{"formula": "Ni6SnS2", "sg": "I4mm", "xc": "r2SCAN", "volume [Å³ per atom]": 13.1}
{"formula": "Rb2Ce2DyS6", "sg": "C2/m", "xc": "r²SCAN+rVV10", "volume [Å³ per atom]": 30.4}
{"formula": "Sr2LaAu", "sg": "Amm2", "xc": "r2SCAN", "volume [Å³ per atom]": 42.3}
{"formula": "Ca2Rh", "sg": "Fm-3m", "xc": "r2SCAN", "volume [Å³ per atom]": 27.1}
{"formula": "BeGeCl4", "sg": "Cmcm", "xc": "r²SCAN+rVV10", "volume [Å³ per atom]": 24.0}
{"formula": "M'-type TmTaO4", "xc": "r2SCAN", "volume [Å³ per atom]": 11.8}
{"formula": "ErPt2Si2", "sg": "P4/nmm", "xc": "r2SCAN", "volume [Å³ per atom]": 16.9}
{"formula": "Sc3Ru3Ge2B", "sg": "P-62m", "xc": "r2SCAN", "volume [Å³ per atom]": 14.8}
{"formula": "AgCu2InF8", "sg": "I-4", "xc": "r2SCAN", "volume [Å³ per atom]": 12.5}
{"formula": "CrPd3Au", "sg": "C2/c", "xc": "r2SCAN", "volume [Å³ per atom]": 15.3}
{"formula": "La3Ag4In7", "sg": "C2/m", "xc": "r2SCAN", "volume [Å³ per atom]": 24.7}
{"formula": "Ti6Nb2Bi", "sg": "P21/m", "xc": "r2SCAN", "volume [Å³ per atom]": 18.3}
{"formula": "ZnRu2O6", "sg": "P42/mnm", "xc": "r2SCAN", "volume [Å³ per atom]": 10.6}
{"formula": "C15H16N4O", "sg": "P-1", "xc": "r²SCAN+rVV10", "volume [Å³ per atom]": 8.9}
{"formula": "BaSr11Al4O16F4", "sg": "P422", "xc": "r2SCAN", "volume [Å³ per atom]": 14.3}
{"formula": "SrPtZn2", "sg": "Pnma", "xc": "r2SCAN", "volume [Å³ per atom]": 20.4}
{"formula": "SrFeSn(PO4)3", "sg": "R-3", "xc": "r²SCAN+U", "volume [Å³ per atom]": 13.1, "experimental value": "volume 12.94 Å³/atom (diffraction)"}
{"formula": "KTlCu2Cl4", "sg": "I222", "xc": "r²SCAN+rVV10", "volume [Å³ per atom]": 25.4}
{"formula": "YZrNi2", "sg": "P21/m", "xc": "r2SCAN", "volume [Å³ per atom]": 18.2}
{"formula": "NbRhIrGa", "sg": "I-4m2", "xc": "r2SCAN", "volume [Å³ per atom]": 14.9}
{"formula": "Pr2ZnMnO6", "sg": "C2/m", "xc": "r²SCAN+U", "volume [Å³ per atom]": 11.7}
{"formula": "Rb2MoSe2S", "sg": "C2/m", "xc": "r²SCAN+rVV10", "volume [Å³ per atom]": 32.8}
{"formula": "D023 TiAl3", "xc": "r2SCAN", "volume [Å³ per atom]": 15.6}
{"formula": "Cu3Ag", "sg": "Imma", "xc": "r2SCAN", "volume [Å³ per atom]": 12.9}